Simulation summary

half-Heusler titanium cobalt antimonide, P = 4 GPa | DFT (r2SCAN) | volume: 16 Å³ per atom
InGa2N3 (I-4m2) | DFT-PBE | volume: 13 Å³ per atom
β-cristobalite SiO2 (I-42d) | DFT-PBEsol | volume: 15 Å³ per atom [observed: SiO2 (P3221): volume = 12.54 Å³/atom (diffraction)]
cubic boron arsenide (F-43m), P = 12 GPa | PET-OMat-S (machine-learned potential) | volume: 13 Å³ per atom [observed: BAs (F-43m) at ambient pressure: volume = 13.63 Å³/atom (diffraction)]